BaEr2CoO5 (Pnma): calculated and measured properties

Volume. In the lab it is 13.63 Å³/atom (diffraction). Calculations give 13.44 Å³/atom with r2SCAN+U.